DFT results

Task: estimate the r2SCAN result for an isolated sheet of ordered W0.5Mo0.5Se2.
Answer: calculated smallest direct gap 1.559 eV

Q: What does RPBE give for RhCoAl2 (#123) (uniaxially strained by +1.5% along [100], zero transverse strain) (remark: without LO-TO splitting)?
A: The top optical phonon is 360 cm-1.

Q: What does PET-OMat-S (machine-learned potential) give for Na4H3F (#221) (-1% uniaxial deformation along [110])?
A: The volume is 13.6 Å³/atom.

Task: estimate the PBEsol result for β-tellurium trioxide (remark: doubtful).
Answer: static permittivity 14.2

Q: What does PBE give for an isolated sheet of WMoS2Te2 (remark: doubtful)?
A: The ionization energy is 4.35 eV.

Q: What does PBEsol give for MgCd2ZnSe4 (#1)?
A: The energy of formation is -0.74 eV/atom.

Q: What does r2SCAN+rVV10 give for a sheet of VOBr (+1.5% biaxial strain in its plane)?
A: The net moment is 0.67 μB/atom.

Q: What does PET-OMAD-S (machine-learned potential) give for Ga7N6As (R3m)?
A: The lowest optical phonon at the zone centre (negative if imaginary) is 41.32 cm⁻¹.

Task: estimate the PBEsol result for TiPtSi2 (#31).
Answer: energy of formation -0.65 eV/atom

Task: estimate the r2SCAN result for CoPtNi2Si4 (#6).
Answer: lattice constant a 5.180 Å, lattice constant b 3.368 Å, lattice constant c 5.785 Å, density 7.960 g/cm³, mean distance to the nearest neighbour 2.294 Å and β of the conventional cell 90.12 °

Q: What does optB88-vdW give for Zr2IrRuNi2Si4 (C222)?
A: The density of states within about 0.2 eV of the Fermi level is 0.520 states/eV per atom.

When C (Fd-3m) is measured, the volume is 5.67 Å³/atom (303 K, diffraction).
Task: estimate the PBEsol result for carbon (C) (#148).
Answer: volume 5.5 Å³/atom

As measured, MgO (Fm-3m) has a band gap of 7.8 eV (direct).
Q: What does PW91 give for magnesium oxide (MgO)?
A: The calculated smallest direct gap is 4.383 eV.

Q: What does PBEsol give for In2Al4Sb3As3 (Cm)?
A: The volume is 27.5 Å³/atom.

Q: What does r2SCAN give for TiMn2 (P63/mmc) (+2% biaxial strain in the (0001) plane)?
A: The density of states within about 0.4 eV of the Fermi level is 1.251 states/eV per atom, the energy relative to the unstrained cell is 10.69 meV/atom and the mean in-plane stress, positive in tension is 6.730 GPa.

Q: What does r2SCAN give for AlMoN2 (#164) (remark: doubtful)?
A: The energy of formation is -0.88 eV/atom.

Task: estimate the PET-OMat-S (machine-learned potential) result for MgCr4O8 (#216) (+1% (001) biaxial strain).
Answer: energy relative to the unstrained cell 0.905 meV/atom and mean in-plane stress, positive in tension 1.307 GPa

Task: estimate the PBEsol result for Cs2GeCl3I3 (#160) (+0.75% uniaxial deformation along [0001]).
Answer: lattice constant a 7.820 Å, lattice constant c 18.75 Å, density 4.142 g/cm³, mean distance to the nearest neighbour 2.785 Å, shortest distance from Ge to its first shell of neighbours 2.312 Å and longest distance from Ge to its first shell of neighbours 2.312 Å

Experimentally, Fe3Ge (P63/mmc) has a volume of 12.21 Å³/atom (diffraction).
Q: What does r2SCAN give for Fe3Ge (#221) (remark: doubtful)?
A: The volume is 12.3 Å³/atom.

Task: estimate the PBE result for Fe3CoNi8 (P2/m) (+0.75% uniaxial strain along [001]).
Answer: density of states within about 0.4 eV of the Fermi level 0.818 states/eV per atom, spin polarisation near the Fermi level -56.17 %, largest spin moment on one atom 2.898 μB, energy relative to the unstrained cell 0.390 meV/atom and uniaxial stress, positive in tension 1.519 GPa

Q: What does PBEsol give for RuGe2 (#64) (+1% (001) biaxial strain)?
A: The density of states within about 0.4 eV of the Fermi level is 0.587 states/eV per atom, the energy relative to the unstrained cell is 1.444 meV/atom and the mean in-plane stress, positive in tension is 1.380 GPa.

Q: What does PBEsol give for scandium tantalate (ScTaO4) (#4)?
A: The density is 7.455 g/cm³, the mean distance to the nearest neighbour is 2.009 Å, the lattice constant a is 4.994 Å, the lattice constant b is 5.050 Å, the lattice constant c is 5.196 Å and the β of the conventional cell is 99.77 °.

Q: What does PBEsol0 give for Al2NP (#160)?
A: The calculated band gap is 0.78 eV.

Task: estimate the r2SCAN result for HfW2VO8 (#115).
Answer: volume 12.0 Å³/atom